Relaxed structures from a DFT study of interstitial Fe in InSe (R3m)

They can include metastable forms and reference structures, such as a clean host or a free molecule. Learned potentials proposed many of the starting structures, and made any amorphous part.

A periodic cell (FeIn24Se24, charge +3, atomic moments summing to 4.4 μB), relaxed in r2SCAN+rVV10 with forces of up to 0.12 eV/Å left:
49
Lattice="-8.0384 2.3205 -8.4174 -2.0096 -8.1217 -8.4174 -10.048 1.1602 8.4174" pbc="T T T"
In -10.068 -5.828 -13.969
Se -10.048 -3.501 -12.714
Se -10.041 -5.812 -9.705
Se -6.022 -5.826 -9.717
Se -12.062 -2.322 -9.697
Se -8.04 -2.313 -9.713
In -16.064 -4.661 -8.457
In -12.062 -4.664 -8.468
In -8.025 -4.644 -8.452
In -14.062 -1.165 -8.404
In -19.966 -4.572 -8.336
In -10.052 -1.34 -8.333
In -16.172 -4.653 -5.651
In -3.979 -4.736 -5.655
In -11.949 -4.643 -5.664
In -7.99 -4.627 -5.66
In -18.13 -1.261 -5.654
In -14.065 -1.18 -5.623
In -6.084 -1.097 -5.648
In -10.045 -1.203 -5.546
In -12.094 2.325 -5.548
Se -14.05 -5.928 -4.459
Se -16.091 -2.346 -4.366
Se -3.911 -2.272 -4.445
Se -9.995 -5.791 -4.345
Se -6.002 -5.766 -4.335
Se -12.078 -2.379 -4.328
Se -7.985 -2.344 -4.332
Se -14.117 1.134 -4.328
Se -10.076 1.135 -4.332
Se -6.031 1.147 -4.289
Se -14.175 -1.232 -1.407
Se -9.969 -1.22 -1.42
Se -12.059 2.408 -1.412
Se -12.056 -4.655 -1.289
Se -8.033 -4.649 -1.252
Se -6.026 -1.178 -1.283
Se -16.084 2.316 -1.288
Se -2.016 -1.174 -0.99
In -12.073 -0.017 -0.504
In -8.059 -0.015 -0.053
In -14.071 -3.494 -0.04
In -10.049 -3.47 -0.043
In -16.077 -0.005 -0.034
In -4.171 0.068 0.084
In -12.063 -0.026 2.261
In -7.979 0.064 2.752
Se -10.134 -1.117 3.972
Fe -12.038 -0.001 5.015

A periodic cell (FeIn24Se24, charge +2, atomic moments summing to 3.7 μB), relaxed in r2SCAN+rVV10 with forces of up to 0.26 eV/Å left:
49
Lattice="-8.0384 2.3205 -8.4174 -2.0096 -8.1217 -8.4174 -10.048 1.1602 8.4174" pbc="T T T"
In -10.072 -5.874 -14.064
Se -10.144 -3.427 -12.916
Se -6.125 -5.876 -9.821
Se -10.04 -5.796 -9.722
Se -8.025 -2.325 -9.714
Se -12.032 -2.343 -9.335
In -8.031 -4.645 -8.452
In -16.062 -4.653 -8.411
In -12.046 -4.845 -8.313
In -9.88 -1.084 -8.326
In -4.015 -4.653 -6.138
In -8.062 -4.589 -5.655
In -11.999 2.231 -5.664
In -16.064 -4.661 -5.633
In -14.09 -1.16 -5.55
In -10.033 -1.178 -5.553
In -6.09 -1.19 -5.639
In -12.044 -4.707 -5.537
Se -5.902 -5.767 -4.489
Se -3.988 -2.472 -4.475
Se -6.025 1.13 -4.376
Se -14.087 -5.872 -4.331
Se -9.97 -5.828 -4.332
Se -12.061 -2.351 -4.349
Se -16.118 -2.345 -4.338
Se -8.024 -2.345 -4.288
Se -10.031 1.148 -4.3
Se -14.025 1.192 -4.344
Fe -3.986 -4.664 -3.308
Se -11.971 -4.701 -1.406
Se -14.059 -1.081 -1.418
Se -8.019 -4.667 -1.295
Se -10.029 -1.163 -1.303
Se -6.008 -1.192 -1.303
Se -1.993 -1.182 -1.3
Se -16.064 2.303 -1.255
Se -12.046 2.315 -1.281
In -14.077 -3.497 -0.47
In -10.045 -3.488 -0.06
In -16.048 -0.027 -0.025
In -12.055 -0.028 -0.047
In -8.013 -0.004 -0.042
In -4.004 -0.023 -0.036
In -6.174 -3.417 0.087
In -9.996 -3.433 2.739
In -11.963 -0.026 2.751
In -7.978 0.013 2.751
Se -9.979 -1.158 4.054
In -10.038 1.161 8.39

A periodic cell (FeIn24Se24, charge +2, atomic moments summing to 3.7 μB), relaxed in r2SCAN+rVV10 with forces of up to 0.14 eV/Å left:
49
Lattice="-8.0384 2.3205 -8.4174 -2.0096 -8.1217 -8.4174 -10.048 1.1602 8.4174" pbc="T T T"
In -10.092 -5.789 -14.061
Se -10.091 -3.464 -12.811
Se -6.092 -5.807 -9.751
Se -10.084 -5.775 -9.744
Se -8.108 -2.298 -9.745
Se -12.083 -2.24 -9.631
In -16.125 -4.64 -8.469
In -8.072 -4.611 -8.458
In -12.112 -4.742 -8.414
In -14.207 -1.192 -8.329
In -9.989 -1.175 -8.289
In -4.07 -4.766 -5.744
In -16.122 -4.636 -5.678
In -8.059 -4.614 -5.668
In -6.186 -1.09 -5.729
In -12.1 -4.605 -5.616
In -14.135 -1.158 -5.551
In -10.075 -1.148 -5.516
In -12.103 2.338 -5.527
Se -4.028 -2.3 -4.655
Se -14.109 -5.797 -4.395
Se -10.071 -5.784 -4.412
Se -16.162 -2.334 -4.369
Se -6.068 1.168 -4.388
Se -6.061 -5.753 -4.344
Se -12.106 -2.315 -4.327
Se -8.037 -2.325 -4.329
Se -14.118 1.168 -4.318
Se -10.06 1.195 -4.325
Fe -4.093 -2.329 -2.245
Se -12.097 -4.634 -1.366
Se -10.069 -1.158 -1.371
Se -16.123 2.338 -1.358
Se -12.098 2.361 -1.36
Se -8.08 -4.631 -1.319
Se -14.116 -1.151 -1.338
Se -6.005 -1.161 -1.245
Se -2.109 -1.176 -1.22
In -14.111 -3.48 -0.104
In -10.103 -3.467 -0.061
In -16.124 0.019 -0.091
In -12.092 0.016 -0.125
In -12.001 -6.891 -0.028
In -8.187 0.064 -0.012
In -4.05 0.122 0.117
In -10.097 -3.473 2.729
In -11.963 0.083 2.653
In -8.05 -0.001 2.788
Se -10.078 -1.153 4.013

A periodic cell (FeIn24Se24, charge +1, atomic moments summing to 2.9 μB), relaxed in r2SCAN+rVV10 with forces of up to 0.22 eV/Å left:
49
Lattice="-8.0384 2.3205 -8.4174 -2.0096 -8.1217 -8.4174 -10.048 1.1602 8.4174" pbc="T T T"
In -10.069 -5.824 -13.992
Se -10.079 -3.475 -12.786
Se -10.003 -5.825 -9.808
Se -12.081 -2.256 -9.759
Se -6.053 -5.796 -9.701
Se -8.044 -2.314 -9.728
In -12.088 -4.664 -8.766
In -16.1 -4.627 -8.45
In -10.049 -1.161 -8.454
In -8.071 -4.625 -8.445
In -4.135 -4.588 -8.369
In -8.064 2.168 -8.347
In -12.082 -4.717 -6.008
In -16.097 -4.581 -5.657
In -9.997 -1.136 -5.666
In -6.013 -1.138 -5.652
In -8.062 -4.581 -5.649
In -4.057 -4.606 -5.594
In -14.15 -1.133 -5.649
Se -12.064 -2.301 -4.45
Se -6.075 -5.786 -4.37
Se -8.019 -2.282 -4.357
Se -14.102 1.187 -4.386
Se -6.002 1.169 -4.363
Se -14.105 -5.765 -4.318
Se -10.07 -5.733 -4.321
Se -16.102 -2.301 -4.329
Se -4.013 -2.277 -4.348
Se -10.092 1.152 -4.345
Fe -12.113 -4.463 -3.469
Se -12.156 2.282 -1.385
Se -8.058 -4.628 -1.306
Se -14.065 -1.169 -1.299
Se -10.059 -1.152 -1.283
Se -2.032 -1.157 -1.3
Se -6.054 -1.141 -1.265
Se -16.097 2.316 -1.287
Se -12.072 -4.676 -1.042
In -6.057 -3.468 -0.018
In -9.967 -3.422 0.048
In -16.079 -0.011 -0.025
In -12.073 0.008 -0.019
In -8.058 0.034 -0.01
In -4.029 0.006 -0.009
In -10.072 -3.454 2.828
In -12.054 0.017 2.78
In -8.087 0.038 2.792
In -4.038 0.015 2.771
Se -10.065 -1.129 4.086

A periodic cell (FeIn24Se24, charge +1, atomic moments summing to 2.9 μB), relaxed in r2SCAN+rVV10 with forces of up to 0.16 eV/Å left:
49
Lattice="-8.0384 2.3205 -8.4174 -2.0096 -8.1217 -8.4174 -10.048 1.1602 8.4174" pbc="T T T"
In -10.043 -5.764 -14.17
Se -10.042 -3.492 -12.82
Se -8.05 -2.34 -9.763
Se -10.071 -5.826 -9.684
Se -6.04 -5.795 -9.687
Se -12.088 -2.322 -9.746
In -10.058 -1.163 -8.519
In -16.144 -4.665 -8.416
In -12.119 -4.627 -8.447
In -8.033 -4.619 -8.421
In -12.082 -4.635 -5.653
In -4.016 -4.637 -5.658
In -14.079 -1.158 -5.66
In -10.053 -1.189 -5.742
In -6.019 -1.178 -5.724
In -16.102 -4.642 -5.604
In -8.051 -4.649 -5.608
In -12.065 2.311 -5.606
Se -14.081 -5.802 -4.367
Se -6.016 -5.801 -4.367
Se -16.09 -2.31 -4.375
Se -12.044 -2.302 -4.409
Se -8.032 -2.253 -4.37
Se -4.029 -2.311 -4.398
Se -9.938 1.099 -4.396
Se -6.139 1.105 -4.362
Se -10.074 -5.748 -4.315
Se -14.034 1.121 -4.308
Fe -8.113 0.049 -2.646
Se -8.056 -4.674 -1.302
Se -12.064 -4.595 -1.336
Se -14.046 -1.162 -1.321
Se -2.054 -1.153 -1.342
Se -9.966 -1.086 -1.299
Se -6.096 -1.133 -1.294
Se -16.1 2.315 -1.343
Se -12.106 2.347 -1.305
In -12.085 -6.94 -0.116
In -10.039 -3.476 -0.054
In -16.086 -0.012 -0.09
In -14.06 -3.464 -0.023
In -6.063 -3.501 -0.038
In -12.064 0.039 -0.043
In -4.021 0.006 -0.011
In -8.012 0.029 0.197
In -10.055 -3.468 2.746
In -12.064 0.009 2.752
In -8.028 0.009 2.962
Se -10.088 -1.173 4.071

A periodic cell (FeIn24Se24, atomic moments summing to 2.2 μB), relaxed in r2SCAN+rVV10 with forces of up to 0.21 eV/Å left:
49
Lattice="-8.0384 2.3205 -8.4174 -2.0096 -8.1217 -8.4174 -10.048 1.1602 8.4174" pbc="T T T"
In -10.05 -5.833 -13.991
Se -10.059 -3.483 -12.786
Se -9.951 -5.776 -9.976
Se -8.048 -2.355 -9.654
Se -6.045 -5.844 -9.65
Se -12.06 -2.409 -9.639
In -12.072 -4.808 -8.437
In -16.076 -4.701 -8.372
In -8.084 -4.695 -8.398
In -4.026 -4.651 -8.425
In -14.092 -1.216 -8.436
In -10.069 -1.212 -8.381
In -6.008 -1.216 -8.413
In -8.082 2.261 -8.371
In -14.094 -1.22 -5.655
In -16.057 -4.695 -5.588
In -12.077 -4.715 -5.649
In -8.086 -4.686 -5.612
In -4.037 -4.656 -5.648
In -18.089 -1.174 -5.621
In -10.065 -1.222 -5.58
In -6.025 -1.223 -5.633
In -12.1 2.282 -5.589
Se -6.042 -5.817 -4.37
Se -12.097 -2.398 -4.37
Se -14.104 1.085 -4.356
Se -6.018 1.098 -4.353
Se -14.057 -5.871 -4.333
Se -10.077 -5.863 -4.345
Se -16.092 -2.362 -4.347
Se -8.032 -2.373 -4.339
Se -4.023 -2.365 -4.332
Se -10.067 1.121 -4.248
Se -10.093 -1.366 -1.588
Fe -10.034 1.084 -1.533
Se -12.172 2.346 -1.514
Se -8.067 -4.715 -1.259
Se -14.027 -1.17 -1.259
Se -12.078 -4.711 -1.24
Se -6.081 -1.189 -1.236
Se -2.046 -1.216 -1.237
Se -16.103 2.287 -1.218
In -10.063 -3.519 0.006
In -4.058 -0.052 0.028
In -11.95 0.004 -0.013
In -8.163 -0.006 -0.02
In -12.073 -0.058 2.784
In -8.052 -0.05 2.772
Se -10.052 -1.19 4.077

A periodic cell (FeIn24Se24, charge -1, atomic moments summing to 1.3 μB), relaxed in r2SCAN+rVV10 with forces of up to 0.30 eV/Å left:
49
Lattice="-8.0384 2.3205 -8.4174 -2.0096 -8.1217 -8.4174 -10.048 1.1602 8.4174" pbc="T T T"
Se -10.055 -3.62 -12.858
Se -12.136 -2.466 -9.803
Se -6.039 -5.857 -9.684
Se -10.006 -5.843 -9.682
Se -8.076 -2.408 -9.685
In -10.184 -1.24 -8.555
In -14.065 -1.236 -8.453
In -16.106 -4.651 -8.386
In -12.068 -4.735 -8.444
In -8.027 -4.698 -8.378
In -6.106 -1.17 -8.417
Fe -9.957 1.05 -7.413
In -12.025 -4.66 -5.662
In -3.998 -4.716 -5.676
In -14.035 -1.217 -5.666
In -16.123 -4.661 -5.614
In -8.034 -4.689 -5.614
In -18.083 -1.284 -5.633
In -6.053 -1.207 -5.632
In -11.682 2.059 -5.589
In -9.998 -0.809 -5.513
In -8.359 2.022 -5.537
Se -5.999 -5.928 -4.474
Se -13.978 1.127 -4.48
Se -10.053 -5.871 -4.373
Se -14.057 -5.827 -4.407
Se -8.069 -2.353 -4.388
Se -4.022 -2.392 -4.391
Se -11.975 -2.323 -4.445
Se -6.073 1.118 -4.393
Se -16.039 -2.349 -4.338
Se -10.085 1.139 -3.634
Se -1.954 -1.267 -1.583
Se -12.04 -4.566 -1.383
Se -8.05 -4.69 -1.31
Se -14.129 -1.165 -1.292
Se -6.034 -1.222 -1.291
Se -16.086 2.32 -1.262
Se -10.064 -1.226 -1.232
Se -12.122 2.271 -1.237
In -12.142 -6.882 -0.173
In -3.917 -0.128 -0.131
In -14.071 -3.503 -0.041
In -10.029 -3.545 0.01
In -12.107 -0.064 -0.003
In -8.033 -0.047 -0.021
In -12.058 -0.055 2.78
In -7.993 -0.057 2.75
Se -10.017 -1.241 3.996

A periodic cell (FeIn24Se24, charge -1, atomic moments summing to 2.6 μB), relaxed in r2SCAN+rVV10 with forces of up to 0.13 eV/Å left:
49
Lattice="-8.0384 2.3205 -8.4174 -2.0096 -8.1217 -8.4174 -10.048 1.1602 8.4174" pbc="T T T"
Se -10.069 -3.591 -12.829
Se -12.109 -2.411 -9.786
Se -7.986 -2.394 -9.785
Se -9.992 -5.825 -9.681
Se -6.02 -5.827 -9.729
In -12.056 -4.696 -8.462
In -14.066 -1.223 -8.461
In -16.087 -4.673 -8.408
In -8.001 -4.654 -8.423
In -10.051 -1.398 -8.448
In -6.042 -1.206 -8.448
Fe -10.047 1.075 -7.479
In -8.028 -4.671 -5.657
In -4.012 -4.705 -5.658
In -12.039 -4.644 -5.68
In -14.049 -1.213 -5.669
In -6.056 -1.206 -5.66
In -16.135 -4.679 -5.633
In -18.095 -1.274 -5.632
In -10.046 -0.818 -5.517
In -11.732 2.074 -5.548
In -8.385 2.063 -5.512
Se -6.017 -5.909 -4.456
Se -10.048 -5.853 -4.414
Se -14.061 -5.827 -4.409
Se -16.051 -2.363 -4.359
Se -4.026 -2.369 -4.396
Se -12.006 -2.326 -4.426
Se -8.082 -2.334 -4.423
Se -14.009 1.116 -4.448
Se -6.097 1.111 -4.412
Se -10.078 1.142 -3.621
Se -2.013 -1.26 -1.409
Se -12.038 -4.652 -1.327
Se -8.046 -4.701 -1.308
Se -14.069 -1.208 -1.297
Se -6.081 -1.235 -1.345
Se -16.045 2.27 -1.314
Se -12.094 2.274 -1.259
Se -10.065 -1.244 -1.243
In -4.114 -0.03 -0.066
In -11.983 -6.955 -0.044
In -10.028 -3.56 0.009
In -14.055 -3.533 -0.026
In -12.078 -0.055 -0.009
In -8.046 -0.044 -0.038
In -7.998 -0.056 2.739
In -12.055 -0.045 2.772
Se -10.025 -1.227 4

A periodic cell (FeIn24Se24, charge -2, atomic moments summing to 1.9 μB), relaxed in r2SCAN+rVV10 with forces of up to 0.18 eV/Å left:
49
Lattice="-8.0384 2.3205 -8.4174 -2.0096 -8.1217 -8.4174 -10.048 1.1602 8.4174" pbc="T T T"
Se -10.061 -3.615 -12.813
Se -12.198 -2.447 -9.928
Se -8.015 -2.391 -9.774
Se -6.016 -5.861 -9.704
Se -9.993 -5.815 -9.658
In -12.078 -4.651 -8.497
In -10.186 -1.388 -8.471
In -14.055 -1.237 -8.499
In -16.131 -4.671 -8.388
In -7.992 -4.641 -8.426
In -6.119 -1.154 -8.434
Fe -9.963 1.033 -7.323
In -8.021 -4.676 -5.668
In -3.995 -4.746 -5.68
In -12.028 -4.606 -5.71
In -14.022 -1.206 -5.705
In -16.128 -4.678 -5.615
In -18.105 -1.306 -5.64
In -6.067 -1.204 -5.644
In -9.97 -0.799 -5.473
In -11.668 2.019 -5.54
In -8.373 1.99 -5.456
Se -6.02 -5.94 -4.502
Se -14.002 1.117 -4.473
Se -14.032 -5.821 -4.419
Se -10.056 -5.85 -4.435
Se -8.058 -2.373 -4.379
Se -4.024 -2.396 -4.418
Se -16.031 -2.347 -4.371
Se -11.99 -2.302 -4.436
Se -6.06 1.099 -4.358
Se -10.112 1.175 -3.511
Se -1.921 -1.349 -1.495
Se -12.059 -4.553 -1.44
Se -8.079 -4.695 -1.294
Se -14.115 -1.162 -1.267
Se -6.026 -1.208 -1.306
Se -16.116 2.326 -1.27
Se -10.059 -1.227 -1.223
Se -12.134 2.281 -1.238
In -12.13 -6.833 -0.066
In -14.056 -3.517 -0.051
In -3.896 -0.132 -0.106
In -10.077 -3.562 -0.002
In -12.092 -0.047 0
In -8.021 -0.038 -0.033
In -7.998 -0.062 2.736
In -12.05 -0.049 2.78
Se -10.016 -1.25 3.985

A periodic cell (FeIn24Se24, charge -2), relaxed in r2SCAN+rVV10:
49
Lattice="-8.0384 2.3205 -8.4174 -2.0096 -8.1217 -8.4174 -10.048 1.1602 8.4174" pbc="T T T"
Se -10.057 -3.62 -12.836
Se -9.995 -5.843 -9.658
Se -6.053 -5.838 -9.718
Se -12.055 -2.417 -9.746
Se -8.046 -2.4 -9.737
In -4.012 -4.737 -8.455
In -10.053 -1.116 -8.533
In -16.112 -4.659 -8.399
In -12.052 -4.704 -8.445
In -8.009 -4.667 -8.392
In -14.008 -1.191 -8.45
In -6.092 -1.171 -8.446
Fe -10.042 1.11 -7.374
In -4.011 -4.755 -5.673
In -12.037 -4.653 -5.668
In -14.004 -1.198 -5.667
In -6.09 -1.191 -5.663
In -16.148 -4.668 -5.627
In -8.017 -4.673 -5.624
In -18.088 -1.295 -5.62
In -10.048 -0.743 -5.556
In -11.652 2.041 -5.569
In -8.45 2.021 -5.543
Se -13.984 1.133 -4.455
Se -10.051 -5.866 -4.402
Se -6.019 -5.928 -4.445
Se -14.071 -5.829 -4.425
Se -16.021 -2.352 -4.357
Se -4.052 -2.395 -4.429
Se -11.973 -2.336 -4.437
Se -8.108 -2.332 -4.425
Se -6.105 1.128 -4.415
Se -10.077 1.103 -3.549
Se -2.021 -1.216 -1.627
Se -12.014 -4.662 -1.325
Se -8.012 -4.682 -1.286
Se -14.097 -1.213 -1.274
Se -6.06 -1.204 -1.325
Se -16.056 2.301 -1.315
Se -10.072 -1.261 -1.214
Se -12.106 2.279 -1.226
In -3.939 -0.108 -0.122
In -0.1 -0.077 -0.123
In -10.023 -3.582 0.028
In -12.099 -0.068 -0.004
In -8.04 -0.062 -0.024
In -7.986 -0.068 2.749
In -12.069 -0.063 2.776
Se -10.023 -1.238 3.993

A periodic cell (FeIn24Se24, charge -2, atomic moments summing to 3.2 μB), relaxed in r2SCAN+rVV10 with forces of up to 0.19 eV/Å left:
49
Lattice="-8.0384 2.3205 -8.4174 -2.0096 -8.1217 -8.4174 -10.048 1.1602 8.4174" pbc="T T T"
Se -10.069 -3.568 -12.806
Se -12.105 -2.379 -9.781
Se -7.964 -2.408 -9.837
Se -10.004 -5.821 -9.665
Se -6.034 -5.822 -9.743
In -12.062 -4.662 -8.455
In -14.068 -1.22 -8.46
In -16.157 -4.687 -8.426
In -19.837 -4.573 -8.364
In -8.004 -4.63 -8.431
In -10.013 -1.427 -8.398
Fe -9.974 1.081 -7.449
In -16.176 -4.687 -5.656
In -8.014 -4.652 -5.668
In -4.017 -4.737 -5.676
In -12.05 -4.646 -5.681
In -18.118 -1.287 -5.662
In -14.063 -1.211 -5.675
In -6.081 -1.185 -5.699
In -10.108 -0.786 -5.468
In -11.727 2.014 -5.54
In -8.43 2.051 -5.429
Se -6.023 -5.935 -4.471
Se -14.085 -5.838 -4.426
Se -10.039 -5.833 -4.425
Se -16.073 -2.369 -4.385
Se -4.054 -2.377 -4.44
Se -12.051 -2.347 -4.412
Se -8.093 -2.319 -4.436
Se -14.038 1.108 -4.441
Se -6.102 1.1 -4.389
Se -10.162 1.127 -3.516
Se -12.071 -4.629 -1.394
Se -1.886 -1.256 -1.364
Se -16.006 2.222 -1.439
Se -8.049 -4.699 -1.308
Se -14.058 -1.21 -1.3
Se -6.04 -1.212 -1.305
Se -10.042 -1.251 -1.222
Se -12.101 2.294 -1.236
In -16.094 -0.026 -0.08
In -4.012 -0.029 -0.074
In -10.074 -3.602 -0.014
In -14.051 -3.544 -0.048
In -12.069 -0.049 -0.021
In -8.032 -0.039 -0.019
In -8.012 -0.051 2.754
In -12.066 -0.048 2.758
Se -10.044 -1.229 3.989

A periodic cell (FeIn24Se24, charge -3, atomic moments summing to 1.4 μB), relaxed in r2SCAN+rVV10 with forces of up to 0.31 eV/Å left:
49
Lattice="-8.0384 2.3205 -8.4174 -2.0096 -8.1217 -8.4174 -10.048 1.1602 8.4174" pbc="T T T"
Se -10.052 -3.597 -12.816
Se -6.032 -5.813 -9.77
Se -12.069 -2.413 -9.797
Se -8.018 -2.394 -9.789
Se -9.975 -5.828 -9.629
In -4.004 -4.756 -8.468
In -12.041 -4.668 -8.451
In -14.005 -1.187 -8.486
In -6.095 -1.169 -8.463
In -10.046 -1.119 -8.527
In -16.122 -4.675 -8.413
In -7.964 -4.642 -8.419
Fe -10.052 1.11 -7.279
In -4.015 -4.777 -5.683
In -7.997 -4.675 -5.653
In -12.046 -4.646 -5.672
In -14.003 -1.194 -5.695
In -6.115 -1.184 -5.676
In -16.151 -4.661 -5.632
In -18.076 -1.298 -5.626
In -10.058 -0.752 -5.511
In -11.663 2.043 -5.517
In -8.458 2.029 -5.48
Se -10.041 -5.864 -4.435
Se -6.025 -5.92 -4.427
Se -14.075 -5.827 -4.419
Se -4.081 -2.411 -4.445
Se -16.008 -2.344 -4.356
Se -11.999 -2.34 -4.425
Se -8.113 -2.35 -4.427
Se -14.006 1.121 -4.448
Se -6.094 1.12 -4.399
Se -10.086 1.097 -3.465
Se -2.027 -1.203 -1.651
Se -6.076 -1.222 -1.385
Se -16.053 2.282 -1.353
Se -12.017 -4.663 -1.35
Se -8.022 -4.691 -1.29
Se -14.08 -1.21 -1.252
Se -10.076 -1.251 -1.205
Se -12.088 2.277 -1.212
In -3.96 -0.1 -0.105
In -0.094 -0.09 -0.092
In -10.037 -3.584 0.015
In -12.088 -0.06 0.023
In -8.015 -0.073 -0.042
In -7.992 -0.078 2.735
In -12.077 -0.069 2.805
Se -10.021 -1.243 4

A periodic cell (FeIn24Se24, charge -3, atomic moments summing to 2.5 μB), relaxed in r2SCAN+rVV10 with forces of up to 0.22 eV/Å left:
49
Lattice="-8.0384 2.3205 -8.4174 -2.0096 -8.1217 -8.4174 -10.048 1.1602 8.4174" pbc="T T T"
Se -10.07 -3.606 -12.796
Se -12.146 -2.413 -9.867
Se -8.039 -2.389 -9.763
Se -9.991 -5.828 -9.651
Se -6.028 -5.838 -9.748
In -12.05 -4.651 -8.462
In -10.153 -1.261 -8.484
In -6.104 -1.155 -8.462
In -16.182 -4.69 -8.402
In -7.98 -4.651 -8.427
Fe -9.934 1.094 -7.328
In -4 -4.765 -5.696
In -8.011 -4.674 -5.67
In -12.056 -4.638 -5.683
In -18.128 -1.326 -5.667
In -14.047 -1.207 -5.723
In -6.084 -1.186 -5.662
In -16.169 -4.689 -5.632
In -10.036 -0.768 -5.48
In -11.675 2.011 -5.528
In -8.419 1.987 -5.386
Se -6.018 -5.943 -4.481
Se -12.03 -2.318 -4.455
Se -14.025 1.104 -4.478
Se -14.071 -5.847 -4.418
Se -10.047 -5.85 -4.44
Se -16.049 -2.354 -4.391
Se -8.091 -2.353 -4.415
Se -4.045 -2.403 -4.445
Se -6.072 1.093 -4.339
Se -10.195 1.09 -3.448
Se -12.079 -4.54 -1.495
Se -6.024 -1.234 -1.355
Se -1.799 -1.185 -1.41
Se -16.045 2.244 -1.399
Se -8.084 -4.716 -1.312
Se -14.101 -1.177 -1.267
Se -10.033 -1.249 -1.203
Se -12.113 2.298 -1.205
In -6.043 -3.555 -0.095
In -14.049 -3.547 -0.077
In -3.934 -0.111 -0.084
In -10.109 -3.613 -0.019
In -12.071 -0.055 -0.011
In -7.986 -0.058 -0.031
In -11.843 -6.771 0.07
In -8.018 -0.073 2.741
In -12.058 -0.061 2.77
Se -10.041 -1.259 3.986

A periodic cell (FeIn24Se24, charge +2, atomic moments summing to 3.7 μB), relaxed in r2SCAN+rVV10 with forces of up to 0.32 eV/Å left:
49
Lattice="-8.0384 2.3205 -8.4174 -2.0096 -8.1217 -8.4174 -10.048 1.1602 8.4174" pbc="T T T"
In -10.049 -5.814 -13.965
Se -10.049 -3.488 -12.719
Se -10.041 -5.807 -9.719
Se -6.022 -5.831 -9.725
Se -12.062 -2.325 -9.702
Se -8.042 -2.316 -9.722
In -12.065 -4.668 -8.466
In -8.026 -4.647 -8.459
In -16.062 -4.667 -8.443
In -14.065 -1.172 -8.406
In -19.944 -4.562 -8.322
In -10.051 -1.354 -8.327
In -11.97 -4.655 -5.668
In -3.979 -4.721 -5.669
In -7.999 -4.621 -5.667
In -6.067 -1.105 -5.657
In -16.148 -4.662 -5.641
In -18.124 -1.227 -5.643
In -14.068 -1.175 -5.628
In -10.047 -1.216 -5.551
In -12.097 2.328 -5.55
Se -14.046 -5.94 -4.48
Se -3.907 -2.276 -4.487
Se -9.995 -5.791 -4.359
Se -16.087 -2.345 -4.371
Se -6.005 -5.759 -4.348
Se -12.086 -2.381 -4.333
Se -7.98 -2.339 -4.335
Se -14.121 1.14 -4.335
Se -10.069 1.132 -4.35
Se -6.025 1.14 -4.292
Fe -2.001 -1.16 -3.32
Se -14.173 -1.233 -1.404
Se -9.972 -1.22 -1.411
Se -12.061 2.401 -1.415
Se -12.053 -4.66 -1.299
Se -8.04 -4.655 -1.25
Se -6.025 -1.183 -1.289
Se -16.08 2.321 -1.297
Se -1.999 -1.173 -0.928
In -12.075 -0.017 -0.468
In -8.052 -0.009 -0.052
In -14.067 -3.503 -0.042
In -10.054 -3.475 -0.027
In -16.082 -0.001 -0.037
In -4.176 0.068 0.088
In -12.06 -0.019 2.282
In -8.009 0.051 2.749
Se -10.159 -1.101 3.938

A periodic cell (FeIn24Se24, atomic moments summing to 2 μB), relaxed in r2SCAN+rVV10 with forces of up to 0.12 eV/Å left:
49
Lattice="-8.0384 2.3205 -8.4174 -2.0096 -8.1217 -8.4174 -10.048 1.1602 8.4174" pbc="T T T"
Se -10.061 -3.604 -12.849
Se -10.018 -5.851 -9.705
Se -6.053 -5.813 -9.69
Se -12.088 -2.432 -9.702
Se -8.027 -2.407 -9.707
In -10.06 -1.271 -8.549
In -12.056 -4.755 -8.422
In -8.063 -4.697 -8.375
In -4.014 -4.671 -8.428
In -16.054 -4.648 -8.4
In -14.069 -1.223 -8.406
In -6.027 -1.215 -8.422
Fe -10.041 1.113 -7.555
In -16.113 -4.666 -5.626
In -12.038 -4.691 -5.643
In -8.056 -4.694 -5.606
In -4.009 -4.694 -5.649
In -18.077 -1.267 -5.624
In -14.053 -1.227 -5.623
In -6.039 -1.217 -5.643
In -10.043 -0.864 -5.576
In -11.755 2.103 -5.593
In -8.346 2.091 -5.577
Se -13.993 1.128 -4.457
Se -6.01 -5.911 -4.449
Se -14.074 -5.839 -4.393
Se -4.024 -2.376 -4.37
Se -11.981 -2.344 -4.437
Se -8.086 -2.332 -4.428
Se -6.095 1.124 -4.44
Se -10.057 -5.873 -4.347
Se -16.055 -2.366 -4.324
Se -10.061 1.108 -3.767
Se -2.016 -1.217 -1.517
Se -8.017 -4.685 -1.312
Se -12.024 -4.63 -1.304
Se -14.081 -1.207 -1.318
Se -10.071 -1.237 -1.253
Se -6.087 -1.223 -1.288
Se -16.025 2.277 -1.279
Se -12.085 2.267 -1.264
In -4.075 -0.035 -0.142
In -9.994 -3.542 0.019
In -12.092 -0.064 -0.011
In -8.082 -0.038 -0.008
In -12.061 -0.056 2.774
In -8.014 -0.053 2.768
Se -10.032 -1.236 4.019
In -10.007 1.157 8.265
